In the lab, Sn3N4 (Fd-3m) shows an ionisation energy of 5.9 eV (film). Calculations on a (0001)-oriented surface of beta-tin nitride (3.5-Å-thick slab) with PBE+D3(BJ) yield an ionization energy of 5.94 eV. Calculations on the (010) surface of Ga4AlAs5 (Cm) (4.1 Å film) with HSE06@PBE yield an ionization energy of 5.71 eV. With GGA-PBEsol, we obtain for the (110) surface of SnGe (F-43m) (8.6 Å film, hydrogen-capped) an ionization energy of 4.46 eV. With HSE, we obtain for a (11-20)-oriented surface of hexagonal indium nitride (8.8-Å-thick slab) an ionization energy of 5.90 eV. Calculations on a (11-20)-oriented surface of ordered Mg0.5Cd0.5S (P3m1) (6.1-Å-thick slab) with PBE0@PBE yield an ionization energy of 7.27 eV. Calculations on a (10-10)-oriented surface of 1T-platinum ditelluride (3.5-Å-thick slab) with GGA-PBE yield an ionization energy of 4.62 eV. Calculations on the (010) surface of monoclinic NaOH (P21/m) (8.4 Å film) with GGA-PBE yield an ionization energy of 4.09 eV. With GGA-PBE, we obtain for a (11-20)-oriented surface of ordered AlP0.4As0.6 (R3m) (8.0-Å-thick slab) an ionization energy of 5.50 eV. Calculations on a sheet of Bi2As2S3Te3 with GGA-PBE (remark: doubtful) yield an ionization energy of 5.88 eV. In the lab, AlN (P63mc) shows an ionisation energy of 9.5 eV (air-exposed epitaxial film, unchanged after sputter and anneal, synchrotron ARUPS). With HSE, we obtain for a (11-20)-oriented surface of wurtzite aluminum nitride (P6_3mc) (9.3-Å-thick slab) an ionization energy of 6.69 eV. Calculations on a (010)-oriented surface of Al2GaP2As (Imm2) (7.8-Å-thick slab) with r²SCAN yield an ionization energy of 5.70 eV. With r²SCAN, we obtain for a (010)-oriented surface of Sr3P4 (Fdd2) (12.9-Å-thick slab) an ionization energy of 3.33 eV.